Co3NiAl4 (space group Im-3m) / EAM (force field) / atomic volume: 11.3 Å³/atom
CaC2-type yttrium dicarbide, under 12 GPa / r²SCAN+SOC / atomic volume: 12.8 Å³/atom; vs experimental value: YC2 (I4/mmm) at ambient pressure: volume = 13.95 Å³/atom (diffraction)
Au (gold), biaxial ε∥ = +2%, (001) plane / PET-OMat-S (machine-learned potential) / atomic volume: 17.9 Å³/atom; vs experimental value: unstrained Au (Fm-3m): volume = 16.88 Å³/atom (293 K, diffraction)
alpha-germanium(II) telluride (space group R3m), under 3 GPa / PBEsol / atomic volume: 24.7 Å³/atom; vs experimental value: GeTe (Fm-3m) at ambient pressure: volume = 27.27 Å³/atom (diffraction)
rock salt strontium monosulfide (space group Fm3̄m), under uniaxial strain of +1.2% in the [111] direction / LDA / atomic volume: 25.8 Å³/atom; vs experimental value: unstrained SrS (Fm-3m): volume = 27.27 Å³/atom (diffraction)
fcc Ir (space group Fm-3m), +1.2% uniaxial strain along [001] / GFN1-xTB (tight binding) / atomic volume: 15.3 Å³/atom; vs experimental value: unstrained Ir (Fm-3m): volume = 14.15 Å³/atom (diffraction)
CdIn₂ (space group Fm3̄m) / r2SCAN / atomic volume: 27.0 Å³/atom
C₂SiTi (space group P4̄m2), biaxial ε∥ = -1%, (110) plane / MACE-MPA-0 (machine-learned potential) / atomic volume: 11.7 Å³/atom
gamma-CuTi-type AgTi / PBEsol / atomic volume: 16.6 Å³/atom; vs experimental value: AgTi (P4/mmm): volume = 17.17 Å³/atom (diffraction)
Al (aluminium) / PBEsol / atomic volume: 16.2 Å³/atom; vs experimental value: volume = 16.41 Å³/atom (diffraction)
hcp elemental cadmium, biaxial ε∥ = +1.5%, (101̄0) plane / PBEsol / atomic volume: 21.3 Å³/atom; vs experimental value: unstrained Cd (P63/mmc): volume = 21.59 Å³/atom (diffraction)
LaNi₂Si₂ (space group I4/mmm) / PBEsol / atomic volume: 15.9 Å³/atom
AlCuTi (space group I4mm) / PBEsol / atomic volume: 14.1 Å³/atom
STeZn₂ (space group R3m), under uniaxial strain of -0.5% in the [0001] direction / LDA / atomic volume: 23.2 Å³/atom
cubic antiperovskite ClNa₃O / PET-MAD-S 1.6 (machine-learned potential) / atomic volume: 17.7 Å³/atom; vs experimental value: volume = 18.18 Å³/atom (diffraction)
AlSc₂ (space group P6₃/mmc) / PBEsol / atomic volume: 20.7 Å³/atom